First-principles data

We ran DFT-r2SCAN on MgSiAs2 (space group C222) and found that its computed VBM–CBM gap is 1.2 eV. In the lab, MgSiAs2 (I-42d) shows an optical gap of 1.83 eV (at an unstated temperature).
When ZnBeO2 (space group I-42d) is calculated with DD-RSH-CAM with spin-orbit coupling, the computed VBM–CBM gap is 6.3 eV.